## C$_2$SbSiZr$_4$ (space group P-6m2)
PBEsol results
remark: without LO-TO splitting
highest optical phonon frequency at Γ: 557 cm⁻¹

## 1T-PdSe2 (space group P-3m1), +0.75% shear strain between [0001] and [1-100]
PBEsol results
remark: without LO-TO splitting
highest optical phonon frequency at Γ: 226 cm⁻¹
expt.: unstrained PdSe2 (orthorhombic puckered pentagonal layered, Pbca): highest zone-centre phonon = 271.5 cm⁻¹ (300 K, Raman)

## F$_6$NiV (space group R-3)
r2SCAN results
remark: not the ground state; doubtful: the run may have ended in a false, metastable or unconverged electronic or spin state; without LO-TO splitting
highest optical phonon frequency at Γ: 634 cm⁻¹

## CuGaO$_4$Sn$_2$ (space group C2/m), +3% axial strain in the [001] direction
HSE12s results
remark: without LO-TO splitting
highest optical phonon frequency at Γ: 660 cm⁻¹

## Mg$_2$Pd$_3$Zn (space group P4/mmm)
N12 results
remark: without LO-TO splitting
highest optical phonon frequency at Γ: 280 cm⁻¹

## F$_6$HgRh (space group R-3)
SevenNet-l3i5 (machine-learned potential) results
remark: without LO-TO splitting
highest optical phonon frequency at Γ: 548 cm⁻¹

## PrSeF (space group P4/nmm)
SevenNet-l3i5 (machine-learned potential) results
remark: without LO-TO splitting
highest optical phonon frequency at Γ: 282 cm⁻¹

## Ge$_3$Si$_{11}$ (space group R3m), +1.6% axial strain in the [1-100] direction
Tersoff (force field) results
remark: without LO-TO splitting
highest optical phonon frequency at Γ: 519 cm⁻¹